Computed values

TaRe2Ga (space group P4/mmm), on the lattice of TaMn2Ga by WC -> electronic density of states near the Fermi level (within about 0.2 eV) 0.678 states/eV per atom, ⟨vF⟩ 5.305 10⁵ m/s
Os2As2TeSe (space group P-1) by PET-OMat-S (machine-learned potential) -> bulk modulus B0 131 GPa
Na2CdMnCl6 (space group R3) by rMS-RPBEl -> largest local magnetic moment (spin contribution) 4.561 μB
Nb2Co7 (space group C2/m), -0.8% biaxial strain in the (100) plane by PBEsol -> V/N 11.5 Å³ per atom
VF4 (space group P2_1/c), spins ferromagnetic by r2SCAN+D3(BJ) -> lattice constant b 4.937 Å, unit-cell edge length c 5.331 Å, mass per unit volume 3.487 g cm⁻³, ⟨dNN⟩ 1.813 Å, lattice angle β of the conventional cell 118.2 degrees; vs expt.: VF4 (P21/c): density = 3.15 g/cm³ (293 K, pyknometry)
cubic perovskite BaRuO3 (space group Pm-3m) by PBEsol+DMFT -> maximum long-time d-shell magnetic moment in the paramagnetic phase 1.091 μB, highest instantaneous on-site magnetic moment of the d electrons 1.795 μB, quasiparticle mass enhancement 1/Z 2.280
Cs4IrS4 (space group C2/m), +3% uniaxial strain along [100] by PBEsol+SOC (remark: not the ground state) -> magnetic moment 0.30 Bohr magnetons per atom
Cr3Fe (space group Cmcm) by r²SCAN (remark: doubtful) -> V/N 12.3 Å³ per atom
Zr2PtS6 (space group P-31m), -1% biaxial strain in the (0001) plane by LDA -> calculated smallest direct gap 1.146 eV
Sr2FeZnO6 (space group Fm-3m) by TM -> magnetic moment 0.40 Bohr magnetons per atom
YScO3 (space group Pnma), +0.5% uniaxial strain along [100] by SevenNet-0+D3(BJ) (machine-learned potential) -> E_strain 0.220 meV per atom, axial stress under uniaxial loading (tensile positive) 1.147 GPa
Al2PAs (space group R3m), -1.6% biaxial strain in the (10-10) plane by HSE06 -> calculated electronic band gap 1.91 eV
SnNS3 (space group R-3), -3.6% uniaxial strain along [11-20] by rev-vdW-DF2 -> V/N 19.8 Å³ per atom
B7Bi3As2Sb2 (space group R3m) by PET-MAD-S 1.6 (machine-learned potential) -> G_VRH 79.20 GPa, E_VRH 186.8 GPa, elastic stiffness constant C11 209.0 GPa, elastic stiffness constant C12 47.27 GPa, elastic stiffness constant C13 30.03 GPa, elastic stiffness constant C33 241.3 GPa
NaNbTe2 (space group P-6m2) by PBEsol -> ΔEf -0.65 eV per atom
Sc3GaAl2N6 (space group Cm), -1.6% uniaxial strain along [001] by r²SCAN -> V/N 12.1 Å³ per atom
ZrW4Se10 (space group P-3m1) by rev-vdW-DF2 -> electronic density of states near the Fermi level (within about 0.4 eV) 0.452 states/eV per atom
Ni2S3 (space group R-3) by PBEsol -> calculated electronic band gap 0.00 eV
MgC2 (space group P4_2/mnm), +0.8% biaxial strain in the (001) plane by MGGAC -> median energy of optical excitations 7.629 eV
Ge2SiN4 (space group I-42d), -2% uniaxial strain along [001] by evGW0@PBEsol -> photon energy at which the absorption coefficient reaches 10 μm⁻¹ 6.092 eV, reflectance at 589 nm 12.85 %, refractive index n (λ = 589 nm) 2.118, extinction coefficient k at 589 nm 0.000, refractive index n (λ = 193 nm) 2.578, extinction coefficient k at 193 nm 0.195
In2Ga3Al2P7 (space group R3m), -1.5% uniaxial strain along [1-100] by HSE06 -> calculated smallest direct gap 1.942 eV
NbZrCoSi2 (space group C2/m) by MS-PBEl -> electronic density of states near the Fermi level (within about 0.2 eV) 0.467 states/eV per atom
CaPbGe2O6 (space group Fm-3m) by PBEsol (remark: without LO-TO splitting) -> top zone-centre optical mode 799 1/cm
CrGa (space group Pm-3m), -0.8% uniaxial strain along [111] by PBEsol -> electronic density of states near the Fermi level (within about 0.4 eV) 0.937 states/eV per atom, largest local magnetic moment (spin contribution) 2.584 μB, E_strain 0.598 meV per atom, axial stress under uniaxial loading (tensile positive) -1.577 GPa
Ruddlesden-Popper Sr2TiO4 (space group I4/mmm), +4.5% uniaxial strain along [110], other dimensions held by PBEsol -> lowest optical phonon frequency at Γ (imaginary shown as negative) -89.32 1/cm, relative permittivity εr (electronic contribution, averaged over directions) 5.030, static refractive index n(0) averaged over directions 2.243; vs expt.: unstrained Sr2TiO4 (I4/mmm): electronic permittivity = 4.5 (powder, infrared reflectivity fit)
RuRh4Si5 (space group Cmmm) by PBEsol -> electronic density of states near the Fermi level (within about 0.2 eV) 0.603 states/eV per atom
YHg2Ga2 (space group I4/mmm) by PBEsol -> ΔEf -0.32 eV per atom
TaPt4S6Se4 (space group P3m1) by vdW-DF-cx -> electronic density of states near the Fermi level (within about 0.4 eV) 0.211 states/eV per atom
Co2B (space group I4/mcm), at 5 GPa by HSE06 -> calculated electronic band gap 0.00 eV; vs expt.: Co2B (I4/mcm) at ambient pressure: band gap = 0 eV (a metal, no gap)
Ca2RuPdZn (space group Imm2) by PET-OMat-S (machine-learned potential) -> bulk modulus B0 66 GPa
Cs4CdZnSi2 (space group C2/m) by MACE-MPA-0 (machine-learned potential) -> bulk modulus B0 14 GPa
MoPd5Te (space group P4/mmm) by PBEsol -> ΔEf -0.09 eV per atom